formula; space group; system; method; volume [Å³ per atom]; measured
Pb₅C₄Ge; R3m; -; rev-vdW-DF2; 21.4; -
rock-salt neodymium monosulfide; -; +2.4% strain applied along the [001] axis; CHGNet 0.3.0 (machine-learned potential); 24.1; unstrained NdS (Fm-3m): volume = 22.92 Å³/atom (diffraction)
WIrO₄; Cmmm; under 5 GPa pressure; LDA; 10.5; -
2H-gallium antimonide; -; -; LAK; 30.8; -
AlB2-type scandium diboride; P6/mmm; under 6 GPa pressure; LDA; 9.3; ScB2 (P6/mmm) at ambient pressure: volume = 10.08 Å³/atom (diffraction)
G-phase Co₁₆Nb₆Ge₇; -; -; GGA-PBE; 12.7; -
Hf₂PbBaO₆; Pmm2; +1.6% strain applied along the [001] axis; GGA-PBEsol; 14.3; -
Sr₂BaO₃; P3̄m1; -3% strain applied along the [0001] axis; rigid-ion Morse (force field); 18.0; -
Ga₄As₃P; P4̄3m; -; r²SCAN; 22.3; -
ilmenite-type lithium metaarsenate; R3̄; -; r²SCAN; 9.5; volume = 9.48 Å³/atom (diffraction)
tungsten disulfide (WS₂); P6₃/mmc; +2.4% strain applied along the [112̄0] axis; PBE+D3(BJ); 17.7; unstrained WS2 (P63/mmc): volume = 17.68 Å³/atom (diffraction)
FeMoCa₂Si₂; P4̄m2; under 3 GPa pressure; GGA-PBEsol; 18.7; -